crystal	space group	case	method	remark	result	experiment
orthorhombic Ni$_{4}$YGe	#65	-	r2SCAN	-	softest optical mode frequency at q = 0 (negative if unstable) 108.0 1/cm	-
Ti3Ag	Pm-3n	-	EAM (force field)	without LO-TO splitting	highest-frequency Γ mode without LO–TO splitting 371 1/cm	-
trigonal SnGeSi$_{4}$	#156	-	PBEsol	-	B$_{0}$ 77 GPa	-
Ga3BP4	R3m	-	PBEsol	doubtful	ε$_{∞}$ (isotropic average) 10.72; orientationally averaged refractive index in the long-wavelength limit 3.274	-
BaTiAs2O8	C2/m	-	r²SCAN+D3(BJ)-ATM	-	static ε$_{r}$ 16	-
hexagonal BeNaAs	#194	-	MS2	-	average volume per atom 19 A^3/atom	volume 18.85 Å³/atom (diffraction)
hexagonal SnInTi$_{6}$	#187	-	LDA	without LO-TO splitting	highest-frequency Γ mode without LO–TO splitting 273 1/cm	-
CoRh2Ni	I-4m2	-	r2SCAN	-	heat of formation 0.0 eV/atom	-
rhombohedral ordered Sr$_{0.5}$Ca$_{1.5}$Ag$_{3}$Ga	#160	-	PET-OMat-S (machine-learned potential)	-	elastic constant C$_{44}$ 15.54 GPa; isotropic Poisson ratio (VRH) 0.317; longitudinal acoustic velocity (polycrystalline average) 3.558 km/s; transverse acoustic velocity v$_{T}$ in polycrystalline form 1.843 km/s; Debye temperature from elastic wave velocities 217.0 K	-
rhombohedral silver indium telluride	#160	-	PBEsol	metallic, and in good metals electrons carry most of the heat; the lattice part leaves out scattering by electrons, so may be too high	softest optical mode frequency at q = 0 (negative if unstable) 25.46 1/cm; isotropic average of the lattice thermal conductivity tensor at room temperature 1.944 W m⁻¹ K⁻¹; lattice thermal conductivity κ$_{⊥}$ (normal to c) at room temperature 2.142 W m⁻¹ K⁻¹; isotopically pure lattice thermal conductivity κ$_{pure}$ at room temperature, averaged over x, y and z 1.951 W m⁻¹ K⁻¹	AgInTe2 (I-42d): thermal conductivity 2.05 W/(m K) (polycrystal, 295 K, laser flash); AgInTe2 (chalcopyrite, I-42d): thermal conductivity 0.8 W/(m K) (polycrystal, total thermal conductivity)
monoclinic ordered Pb$_{2}$AsCl$_{0.5}$Br$_{0.5}$	#10	-	HSE12s	-	computed electronic band gap 0.0 eV	-
ZrAs2O6F2	P-3m1	at 4 GPa	G0W0+BSE	-	electron–hole binding energy of the lowest direct excitonic state 0.923 eV; refractive index n at 589 nm with electron-hole interaction 1.800	-
cubic AlIrBe$_{4}$	#216	-	SevenNet-0+D3(BJ) (machine-learned potential)	-	longitudinal acoustic velocity (polycrystalline average) 6.229 km/s; transverse acoustic velocity v$_{T}$ in polycrystalline form 3.250 km/s; Debye temperature from elastic wave velocities 515.2 K	-
tetragonal Cr$_{2}$SrC$_{2}$	#139	ε$_{biax}$ = +1% in the (001) plane, all other strains zero	HSE06	-	density of states N(E) averaged over approximately E$_{F}$ ± 0.2 eV 0.238 states/eV per atom; near-E$_{F}$ spin polarization 4.46 %; maximum site-projected spin moment 2.295 μB; energy difference ΔE with respect to the unstrained lattice 2.764 meV atom⁻¹; average in-plane normal stress (+ tensile, − compressive) 2.812 GPa	-
rhombohedral Au$_{3}$La$_{3}$SbP$_{2}$H$_{3}$	#146	in the unit cell of La$_{3}$Au$_{3}$SbAs$_{2}$H$_{3}$	PET-OMAD-S (machine-learned potential)	without LO-TO splitting	highest-frequency Γ mode without LO–TO splitting 1278 1/cm	-
tetragonal ordered K$_{0.5}$Na$_{0.5}$ZnP	#99	-	LDA	-	heat of formation -0.4 eV/atom	-
orthorhombic ordered NaAuSe$_{1.5}$S$_{0.5}$	#38	-	HLE17	-	electron band mass 0.89 mₑ	-
tetragonal HgCuAgSiTe$_{4}$	#82	-	rev-vdW-DF2	doubtful: it includes the strain energy of another functional's geometry	heat of formation 0.0 eV/atom	-
NbPt3	Pm-3m	-	optPBE-vdW	-	softest optical mode frequency at q = 0 (negative if unstable) 95.70 1/cm	-
orthorhombic AlPt$_{2}$Sc$_{3}$	#71	ε$_{biax}$ = -3% in the (001) plane	r2SCAN	-	average volume per atom 18 A^3/atom	-
Sr2CdO3	I4/mmm	at 16 GPa	B3PW91	-	computed electronic band gap 3.6 eV	-
monoclinic Al$_{2}$Sr$_{3}$As$_{4}$	#15	-	HISS	-	computed electronic band gap 2.1 eV	-
cubic CuNiTe	#216	under 15 GPa pressure	HSE06	-	computed electronic band gap 0.0 eV	-
orthorhombic ordered In$_{0.5}$Ga$_{0.5}$P$_{0.5}$Sb$_{0.5}$	#25	-	PBEsol	-	average volume per atom 27 A^3/atom	-